Calculated properties

* rutile germania, ε_biax = -2.25% in the (110) plane: LDA (remark: without LO-TO splitting) highest optical phonon frequency at Γ 898 cm^-1; vs experiment: unstrained GeO2 (rutile-type, P42/mnm): highest zone-centre phonon 873 cm⁻¹ (300 K, micro-Raman spectroscopy)